First-principles data

When a two-dimensional (2D) nanosheet of MoSTe is calculated with DFT (PBE) (remark: doubtful), the VBM depth below vacuum is 5.67 eV. We ran vdW-DF on NbWN2Br2 (space group Cm) and found that its average DOS within approximately ±0.2 eV of the Fermi level is 0.324 states/eV per atom. We ran r2SCAN+rVV10 on rhombohedral Pt3Fe2 (space group R-3m, no. 166) (nonmagnetic calculation) (remark: doubtful: it includes the strain energy of another functional's geometry) and found that its energy relative to the ferromagnetically initialized state is 964.4 meV per Fe atom. When hexagonal Al3LaC3 (space group P6_3/mmc, no. 194) (biaxially strained by +1.2% in the (0001) plane) is calculated with DFT (PBEsol), the average DOS within approximately ±0.4 eV of the Fermi level is 0.168 states/eV per atom, the energy difference ΔE with respect to the unstrained lattice is 3.818 meV/atom and the average in-plane normal stress (+ tensile, − compressive) is 3.819 GPa. We ran mBJ on tetragonal FeLiF4 (space group I4_1/amd, no. 141) (pressurized to 2.5 GPa) (remark: not the ground state; doubtful) and found that its harmonic average of the effective mass of holes over crystal directions is 2.861 m_e. When FePtNi6 (space group P4/mmm) (+4.5% biaxial strain in the (001) plane) is calculated with DFT (PBEsol), the net magnetization is 0.83 μB per atom. We ran DFT (PBEsol) on orthorhombic ordered Si0.5Ge0.5 (space group Pmna, no. 53) (remark: doubtful) and found that its CBM effective mass is 0.26 m_e. We ran DFT (PBE) on monoclinic ordered MoS1.5Se0.5 (space group Cm, no. 8) and found that its calculated band-gap energy is 0.72 eV. Measurements on MoS1.5Se0.5 (alloy, P63/mmc) find an optical gap of 1.79 eV (1 layer, photoluminescence).